At the PET-OMAD-S (machine-learned potential) level, ordered Ge0.75Si0.25 (R3m, No. 160) (under biaxial strain of -1% in the (10-10) plane) shows a volume of 21.7 Å³/atom.

At the PBE+D3(BJ) level, LaSbN2Cl2 (Pmm2) shows a volume of 22.0 Å³/atom.

At the SevenNet-0 (machine-learned potential) level, TiTaC2 (R-3m, No. 166) shows a volume of 10.7 Å³/atom.

At the r²SCAN+D4 level, ordered AlSe0.75S0.25 (P3m1, No. 156) shows a volume of 24.2 Å³/atom.

According to DFT-r2SCAN, AgTaO3 (Pm-3m) has a volume of 12.4 Å³/atom. Experimentally, AgTaO3 (R3c) has a volume of 12.10 Å³/atom (diffraction).

According to PET-MAD-S 1.6 (machine-learned potential), ordered Hf0.25Zr0.5Ti0.25N (C2/m, No. 12) (+2% [001] uniaxial strain) has a volume of 11.5 Å³/atom.

At the PET-OMat-S (machine-learned potential) level, C2Si5 (Imma) shows a volume of 19.1 Å³/atom.

At the DFT-PBE level, magnesium germanium nitride (P3m1, No. 156) (under biaxial strain of -1% in the (0001) plane) shows a volume of 12.1 Å³/atom.

At the DFT-PBE level, ordered Mg0.25Cd0.5Zn0.25Te (Cm, No. 8) shows a volume of 34.1 Å³/atom.

According to PET-MAD-S 1.6 (machine-learned potential), ZrNbN2 (P4/mmm, No. 123) (+1.5% [100] uniaxial strain) has a volume of 11.5 Å³/atom.

According to PET-OMat-S (machine-learned potential), dirhodium trioxide (R-3c, No. 167) (under biaxial strain of +3% in the (0001) plane) has a volume of 11.1 Å³/atom.

According to DFT (LDA), NiZnInBi (P3m1) (+1.5% biaxial strain in the (0001) plane) has a volume of 19.6 Å³/atom.

According to revPBE, AuCoSe2 (R3m) has a volume of 22.2 Å³/atom.

According to PET-OMAD-S (machine-learned potential), InCu2 (P-3m1) has a volume of 15.2 Å³/atom.

At the DFT-PBE level, PtPb4 (P4/nbm) (at 6 GPa) shows a volume of 26.2 Å³/atom. When PtPb4 (P4/nbm) at ambient pressure is measured, the volume is 26.55 Å³/atom (diffraction).

At the PET-OMat-S (machine-learned potential) level, ZrSnTe4 (Cmmm) shows a volume of 35.6 Å³/atom.